DFT results

FePtNi2 (R-3m) by PET-OMat-S (machine-learned potential) => V/N 12.5 Å^3/atom
Fe2ZrSi2 (I4/mmm), +2.4% biaxial strain in the (001) plane by rev-vdW-DF2 => V/N 14.1 Å^3/atom
Na2PtO2 (Immm), -1.2% biaxial strain in the (001) plane by PET-OMAD-S (machine-learned potential) => V/N 13.5 Å^3/atom; vs experiment: unstrained Na2PtO2 (Immm): volume = 13.71 Å³/atom (diffraction)
GeSn2C2 (#44), at 1.5 GPa by rev-vdW-DF2 (remark: doubtful: the average over energy may be far from the value at the Fermi level itself, and can even change the other way) => electronic density of states near the Fermi level (within about 0.2 eV) 0.301 states/eV per atom